Simulation summary

As measured, CoSi (P213) has a formation enthalpy of -95.9 kJ/mol, or -0.497 eV/atom (298 K). B20 CoSi was studied in r2SCAN (remark: doubtful: it includes the strain energy of another functional's geometry), where its formation enthalpy equals -0.5 eV/atom.
ordered Sn0.5Ge0.5O2 (space group Cmmm, #65) was studied in TPSS (remark: doubtful: it includes the strain energy of another functional's geometry), where its formation enthalpy equals -1.7 eV/atom.
the scandium indium aluminum nitride Sc2InAl2N5 (space group Imm2, #44) was studied in LDA, where its formation enthalpy equals -1.7 eV/atom.
Within PW91, Ga2AlNP2 (space group Imm2, #44) (remark: doubtful: it includes the strain energy of another functional's geometry) is found to have a formation enthalpy of -0.5 eV/atom.
Within PET-OMAD-S+D3(BJ) (machine-learned potential), a 2D sheet of InGaSSe (space group Cm, #8) (1 layer) is found to have a formation enthalpy of -0.5 eV/atom.
Within PBEsol, the tungsten titanium tin sulfide W2TiSnS8 (space group C2/m, #12) is found to have a formation enthalpy of -0.7 eV/atom.
SnGe2O6 (space group C2) was studied in PBE+D3(BJ) (remark: doubtful: it includes the strain energy of another functional's geometry), where its formation enthalpy equals -1.5 eV/atom.
In experiments on SiO2 (P42/mnm), the formation enthalpy is -874.4 kJ/mol (stishovite, 298 K). Within PBE, rutile-type SiO2 (remark: doubtful: it includes the strain energy of another functional's geometry) is found to have a formation enthalpy of -2.6 eV/atom.
Experiment gives SbSI (phase not stated) a formation enthalpy of -25.4 kcal/mol, or -0.367 eV/atom (vapour pressure measurement). SbSI (space group Pnma, #62) was studied in LDA (remark: doubtful: it includes the strain energy of another functional's geometry), where its formation enthalpy equals -0.7 eV/atom.
Within PBE, TiPdCdZn intermetallic (space group Pmm2, #25) (remark: doubtful: it includes the strain energy of another functional's geometry) is found to have a formation enthalpy of -0.2 eV/atom.
Experiment gives MgCl2 (R-3m) a formation enthalpy of -641.7 kJ/mol (298 K, reviewed thermochemical data). beta-MgCl2 (space group P-3m1, #164) was studied in MACE-MPA-0 (machine-learned potential) (remark: doubtful: it includes the strain energy of another functional's geometry), where its formation enthalpy equals -2.0 eV/atom.
Within MACE-MPA-0 (machine-learned potential), ordered PdSi0.75Ge0.25 (space group Pm, #6) is found to have a formation enthalpy of -0.5 eV/atom.
InGa3Al2N6 (space group P3m1) was studied in PBEsol (remark: doubtful: it includes the strain energy of another functional's geometry), where its formation enthalpy equals -0.8 eV/atom.
Within PET-OMat-S (machine-learned potential), the platinum nickel silicide PtNiSi2 (space group Pmn2_1, #31) is found to have a formation enthalpy of -0.6 eV/atom.
ordered GaSe0.5S0.5 (space group R3m, #160) was studied in PBE+D3(BJ), where its formation enthalpy equals -0.6 eV/atom.
the potassium rubidium tantalum oxide K3RbTa4O12 (space group C2, #5) was studied in SevenNet-l3i5 (machine-learned potential), where its formation enthalpy equals -2.6 eV/atom.